Task: estimate the PBEsol result for RhNbO4 [I41md] (remark: without LO-TO splitting).
Answer: highest Γ-point phonon frequency 812 1/cm

Task: estimate the SevenNet-0 (machine-learned potential) result for La2Pd2PSbO2 [P4mm, #99] (remark: doubtful: it relaxed to a cell whose proportions differ from the given one's by over 8%).
Answer: lowest zone-center optical phonon frequency (negative if imaginary) 52.29 1/cm

Task: estimate the MS-B86bl result for baddeleyite-type NbNO [P21/c].
Answer: cell volume per atom 10.8 A^3/atom
In the lab, it shows a volume of 10.65 Å³/atom (diffraction).

Q: What does vdW-DF-cx give for BaPdSb2 [Cmcm, #63] (remark: doubtful)?
A: The density of states within about 0.2 eV of the Fermi energy is 0.313 states/eV per atom.

Q: What does r²SCAN give for In4NP3 [R3m]?
A: The cell length a is 4.022 angstrom, the c lattice constant is 39.56 angstrom, the ρ is 5.090 g/cm3, the nearest-neighbor distance averaged over all atoms is 2.408 angstrom, the min. P–1NN distance is 2.505 angstrom and the d_max from P to its first coordination shell is 2.553 angstrom.

Q: What does PBEsol give for In2B3N5 [I-4m2]?
A: The cell volume per atom is 9.0 A^3/atom.

Task: estimate the TM result for CuScAl4O8 [R3m, #160].
Answer: theoretical Eg (direct) 1.312 eV

Q: What does r²SCAN give for SrCaAuAs [F-43m, #216]?
A: The theoretical Eg is 0.63 eV.

Q: What does PET-OMAD-S (machine-learned potential) give for Cu2IrGa [P4/mmm, #123]?
A: The cell volume per atom is 12.6 A^3/atom.

Task: estimate the HSE06 result for LaRhIn5 [P4/mmm, #123].
Answer: density of states within about 0.2 eV of the Fermi energy 0.309 states/eV per atom

Q: What does SG4 give for Cu8Ga [I4/mmm, #139]?
A: The density of states within about 0.2 eV of the Fermi energy is 0.306 states/eV per atom.

Task: estimate the sX-LDA result for Hg2Cd4S3Se3 [P3m1, #156].
Answer: theoretical Eg (direct) 0.719 eV